CuMg<sub>2</sub>Sc<sub>2</sub> in I4/mmm by GGA-PBEsol -> V/N 20.2 Å³/atom
BrMgS<sub>2</sub>Sb in C2/m by SCAN -> V/N 23.5 Å³/atom
ordered Hf<sub>0.5</sub>Zr<sub>0.5</sub>TiP in I4mm by rev-vdW-DF2 -> DOS within ~0.2 eV of E<sub>F</sub> 0.503 states/eV per atom
TlPF4 in C2 by GGA-PBEsol -> lowest zone-center optical phonon frequency (negative if imaginary) 38.31 cm-1, average ε<sub>∞</sub> 2.649, zero-frequency electronic refractive index (directional average) 1.628
Ba2SrO3 in Immm by r2SCAN+D4 -> electron effective mass m* 0.51 m0
Al<sub>2</sub>GaIr in Cmcm by r2SCAN+rVV10 -> DOS within ~0.2 eV of E<sub>F</sub> 0.234 states/eV per atom
Cd<sub>2</sub>MgS<sub>2</sub>Te in P3m1, under biaxial strain of +3% in the (0001) plane by DFT-LDA -> V/N 26.9 Å³/atom
As<sub>2</sub>In<sub>7</sub>P<sub>5</sub> in R3m by r²SCAN -> formation energy per atom -0.37 eV per atom
Ca<sub>5</sub>Se<sub>6</sub>Sr in C2/m by r²SCAN -> average ε<sub>∞</sub> 5.016, zero-frequency electronic refractive index (directional average) 2.240
B<sub>2</sub>CrMo in Amm2 by OFR2 -> V/N 9.3 Å³/atom
primitive-mixed CuAu Cu<sub>2</sub>S<sub>4</sub>SnZn, under biaxial strain of -3.6% in the (001) plane by r²SCAN -> theoretical E<sub>g</sub>^dir 0.352 eV
MgSn<sub>2</sub>Y in P4/mmm, shear strain of +0.75% between the [001] and [110] directions by HSE -> theoretical band-gap energy 0.00 eV
C in Fd-3m, shear strain of +3.38% between the [001] and [110] directions by PET-OMAD-S (machine-learned potential) -> lowest zone-center optical phonon frequency (negative if imaginary) 1235 cm-1
CoInSb in F-43m by MS2 -> DOS within ~0.2 eV of E<sub>F</sub> 0.613 states/eV per atom, mean magnitude of the group velocity on the Fermi surface 5.245 10⁵ m/s
Cd<sub>2</sub>InLiSeTe<sub>3</sub> in Cm by PET-MAD-S 1.6+D3(BJ) (machine-learned potential) -> transverse wave speed c<sub>T</sub> in a polycrystalline solid 1.589 km s⁻¹, Debye temperature (elastic) 167.7 K
In<sub>6</sub>LiZr in P4/mmm by PET-MAD-S 1.6 (machine-learned potential) -> V/N 22.2 Å³/atom
Ba<sub>3</sub>O<sub>7</sub>Ti<sub>2</sub> in Fmm2, under 7.5 GPa by rVV10 -> theoretical E<sub>g</sub>^dir 2.020 eV
ordered Zr<sub>0.5</sub>Hf<sub>0.5</sub>SeTe in P2/m by optB86b-vdW -> V/N 27.7 Å³/atom
quaternary Heusler CoMnNiSn by r²SCAN -> DOS within ~0.2 eV of E<sub>F</sub> 0.241 states/eV per atom, mean magnitude of the group velocity on the Fermi surface 7.343 10⁵ m/s, spin polarisation in the vicinity of the Fermi level 29.21 %, maximum atom-resolved spin moment 3.877 μB
CrSi<sub>2</sub> in P4/mmm by HSE (remark: not the ground state) -> lowest zone-center optical phonon frequency (negative if imaginary) 201.2 cm-1
BiCa<sub>4</sub>ClTe<sub>2</sub> in I4/mmm by GGA-PBEsol (remark: doubtful) -> average ε<sub>∞</sub> 7.552, zero-frequency electronic refractive index (directional average) 2.748
Si5C2Ge3 in R3m, at 8 GPa by r²SCAN -> ΔV/V -6.782 %
BaGeS<sub>2</sub> in Pm by PBEsol+D3 -> electron effective mass m* 0.63 m0
A15 V3Ge in Pm-3n by revTPSS -> V/N 13.2 Å³/atom; vs lab value: volume = 13.69 Å³/atom (diffraction)